Simulation summary

Sc4As2PSe (space group P4/mmm); MS1; mean atomic volume: 20.3 Å³/atom
Ge2STe (space group Pmc21); rVV10; mean atomic volume: 26.4 Å³/atom
LaAg2Zn (space group R-3m); PET-OMat-S (machine-learned potential); mean atomic volume: 23.1 Å³/atom
ZnCdSn2O6 (space group R3); GGA-PBEsol; mean atomic volume: 11.9 Å³/atom
orthorhombic CuGe3As4 (space group No. 31); r²SCAN; mean atomic volume: 22.6 Å³/atom
monoclinic Cd3Zn2Te5 (space group No. 8); bond-order (force field); mean atomic volume: 31.2 Å³/atom
monoclinic indium sulphide (space group No. 8); PET-OMAD-S+D3(BJ) (machine-learned potential); mean atomic volume: 21.0 Å³/atom; vs observed: In2S3 (R-3c): volume 21.83 Å³/atom (diffraction)
V4AuAlB2 (space group Amm2); MACE-MPA-0 (machine-learned potential); mean atomic volume: 12.9 Å³/atom
monoclinic Ca2GaGeAs (space group No. 11); r²SCAN; mean atomic volume: 26.0 Å³/atom
1T-niobium disulphide; r²SCAN+D3(BJ); mean atomic volume: 19.3 Å³/atom
tetragonal Ti3Cu (space group No. 123); GGA-PBEsol; mean atomic volume: 15.2 Å³/atom; vs observed: volume 15.53 Å³/atom (diffraction)
tetragonal SmNi2Ge2 (space group No. 139); CHGNet 0.3.0 (machine-learned potential); mean atomic volume: 16.6 Å³/atom
tetragonal In4B4P2SbAs5 (space group No. 121); GGA-PBEsol; mean atomic volume: 20.0 Å³/atom
tetragonal ScTiNi5Pd (space group No. 123); r²SCAN; mean atomic volume: 12.5 Å³/atom
monoclinic Ca2NiWO6 (space group No. 14); r²SCAN; mean atomic volume: 11.4 Å³/atom; vs observed: volume 11.50 Å³/atom (diffraction)
rhombohedral Ag3PS3 (space group No. 161); MACE-MPA-0 (machine-learned potential) (remark: doubtful: it relaxed to a cell whose proportions differ from the given one's by over 8%); mean atomic volume: 21.9 Å³/atom
orthorhombic Ag9Cu (space group No. 47); GGA-PBEsol; mean atomic volume: 16.2 Å³/atom
monoclinic ZrTiMo2C4 (space group No. 12); GGA-PBEsol; mean atomic volume: 10.7 Å³/atom
ZnSe (space group Fm-3m); HSE; mean atomic volume: 18.9 Å³/atom; vs observed: ZnSe (F-43m): volume 22.55 Å³/atom (diffraction)
monoclinic Cu5Ge (space group No. 12); SevenNet-0 (machine-learned potential); mean atomic volume: 12.4 Å³/atom
orthorhombic LiPtPd2 (space group No. 65); r²SCAN+SOC; mean atomic volume: 14.2 Å³/atom
monoclinic Pb3Sn2S3Te2 (space group No. 8); GGA-PBEsol; mean atomic volume: 27.7 Å³/atom
tetragonal Li2InSbSe4 (space group No. 119); PET-MAD-S 1.6 (machine-learned potential); mean atomic volume: 22.3 Å³/atom
monoclinic Ba4Mo2S7O (space group No. 12); GGA-PBEsol; mean atomic volume: 22.8 Å³/atom